Task: estimate the MACE-MPA-0+D3(BJ) (machine-learned potential) result for ordered Sb2Se1.5Te1.5 in Pm.
Answer: volume per atom 28.8 A^3/atom

Task: estimate the PBE+D3(BJ) result for Sb4S3Te3 in Cm.
Answer: volume per atom 27.3 A^3/atom

Q: What does CHGNet 0.3.0+D3(BJ) (machine-learned potential) give for rhombohedral Bi2Te3 in R-3m?
A: The volume per atom is 33.5 A^3/atom.
Experimentally, it has a volume of 33.95 Å³/atom (diffraction).

Q: What does PBEsol+D3 give for wurtzite CdTe in P63mc?
A: The volume per atom is 33.4 A^3/atom.
Measurements on CdTe (F-43m) find a volume of 34.01 Å³/atom (diffraction).

Q: What does PBEsol give for InP?
A: The volume per atom is 25.4 A^3/atom.
Measurements on InP (F-43m) find a volume of 25.27 Å³/atom (diffraction).

Q: What does PET-OMat-S (machine-learned potential) give for delta-WN in P-6m2?
A: The volume per atom is 10.4 A^3/atom.
When WN (P-6m2) is measured, the volume is 10.23 Å³/atom (diffraction).

Q: What does PET-OMAD-S (machine-learned potential) give for Al5InP3As3 in P1?
A: The volume per atom is 22.4 A^3/atom.

Task: estimate the CHGNet 0.3.0 (machine-learned potential) result for full-Heusler VMn2Si.
Answer: volume per atom 11.4 A^3/atom

Task: estimate the PET-OMat-S (machine-learned potential) result for hcp Ir in P63/mmc.
Answer: volume per atom 14.6 A^3/atom
Experiment gives Ir (Fm-3m) a volume of 14.15 Å³/atom (diffraction).

Task: estimate the RPBE result for InAlO3 in R32.
Answer: volume per atom 11.3 A^3/atom

Task: estimate the PBEsol result for FeCrSi2 in P21.
Answer: volume per atom 11.2 A^3/atom

Task: estimate the LAK result for ordered AlAs0.75P0.25 in P-43m.
Answer: volume per atom 22.8 A^3/atom

Task: estimate the PBE result for ZnSiAsSb in R3m.
Answer: volume per atom 26.0 A^3/atom

Q: What does SevenNet-0 (machine-learned potential) give for ordered Cd0.75Zn0.25Te0.5Se0.5 in Cmm2?
A: The volume per atom is 31.3 A^3/atom.

Q: What does Buckingham (force field) give for TiO2 in Pnma?
A: The volume per atom is 17.1 A^3/atom.
As measured, TiO2 (P42/mnm) has a volume of 10.41 Å³/atom (diffraction).

Task: estimate the r2SCAN result for CoRuPt2Ni4Si8 in Cm.
Answer: volume per atom 13.0 A^3/atom

Task: estimate the MACE-MPA-0 (machine-learned potential) result for Mn3AlC in Pm-3m.
Answer: volume per atom 11.3 A^3/atom

Task: estimate the MACE-MPA-0 (machine-learned potential) result for vacancy-ordered double perovskite Cs2PtCl6 in Fm-3m.
Answer: volume per atom 34.0 A^3/atom
Experiment gives it a volume of 29.35 Å³/atom (diffraction).

Task: estimate the PBEsol result for TaNbWP3 in Amm2.
Answer: volume per atom 15.1 A^3/atom

Q: What does SevenNet-l3i5 (machine-learned potential) give for alpha-LiAlO2?
A: The volume per atom is 8.3 A^3/atom.
In experiments on LiAlO2 (P41212), the volume is 10.43 Å³/atom (345 K, diffraction).

Task: estimate the PET-OMat-S (machine-learned potential) result for TlBS3 in P21/c.
Answer: volume per atom 23.2 A^3/atom
Experimentally, it has a volume of 21.44 Å³/atom (diffraction).

Q: What does PBE+D3(BJ) give for BiGaTa2Se8 in P2?
A: The volume per atom is 24.5 A^3/atom.

Q: What does LDA give for ordered Mg0.25Zn0.75O in Pm-3m?
A: The volume per atom is 9.3 A^3/atom.

Task: estimate the PBEsol result for Ti4PdPt3Sn4 in P-43m.
Answer: volume per atom 19.3 A^3/atom